* rock-salt SrS, selenium substituting for sulfur (SeS), 1 in every 27 substituted: HSE06 computed widest DOS gap near the Fermi level EF 3.460 eV, computed HOMO-LUMO gap 3.460 eV; vs measured: undoped SrS (face-centred cubic, Fm-3m): band gap 4.3 eV
* CuI (P3m1, No. 156): PBE+D3 computed widest DOS gap near the Fermi level EF 1.609 eV, computed HOMO-LUMO gap 1.609 eV; vs measured: CuI (F-43m): band gap 2.95 eV
* ordered Mg0.75Zn0.25O (P3m1, No. 156), indium substituting for zinc (InZn), 1 in every 4 substituted: PBE computed widest DOS gap near the Fermi level EF 1.770 eV, computed HOMO-LUMO gap 0.000 eV
* Li2ScInO4 (I-4m2, No. 119), sodium substituting for lithium (NaLi) (site 1 of 2), 1 in every 8 substituted: HSE03 computed widest DOS gap near the Fermi level EF 4.218 eV, computed HOMO-LUMO gap 4.218 eV
* SrCaF4 (P4/mmm): HSE06@PBE computed widest DOS gap near the Fermi level EF 8.889 eV, computed HOMO-LUMO gap 8.889 eV
* ordered Na4Li2MnBr0.5Cl7.5 (P-4m2, No. 115): PBE computed widest DOS gap near the Fermi level EF 2.470 eV, computed HOMO-LUMO gap 2.470 eV
* ScF3 (Pm-3m, No. 221), indium substituting for scandium (InSc), 1 in every 8 substituted: RPBE computed widest DOS gap near the Fermi level EF 6.028 eV, computed HOMO-LUMO gap 6.028 eV
* GeSi3O8 (C2/m), neutral O vacancy (site 1 of 3), 36-atom cell: PBE computed widest DOS gap near the Fermi level EF 3.833 eV, computed HOMO-LUMO gap 3.833 eV
* Si12ON15 (Pm): HSEsol computed widest DOS gap near the Fermi level EF 4.677 eV, computed HOMO-LUMO gap 0.000 eV
* Ta2O5 (Cmmm, No. 65), neutral oxygen monovacancy (VO) (site 1 of 3), simulation box of 28 atoms: LDA (remark: doubtful: the moment doesn't fit the electron count, so bands are partly filled on this k-mesh) computed widest DOS gap near the Fermi level EF 2.242 eV, computed HOMO-LUMO gap 0.000 eV; vs measured: undoped Ta2O5 (Amm2): band gap 4.0 eV (powder, diffuse reflectance)
* ordered Ga0.75Al0.25P (P-4m2, No. 115), arsenic substituting for phosphorus (AsP) (next to 4 Ga), 1 in every 16 substituted: PBE+D3 computed widest DOS gap near the Fermi level EF 1.574 eV, computed HOMO-LUMO gap 1.574 eV
* MgBe4SSe4 (Imm2, No. 44): PBE+D3(BJ) computed widest DOS gap near the Fermi level EF 3.051 eV, computed HOMO-LUMO gap 3.051 eV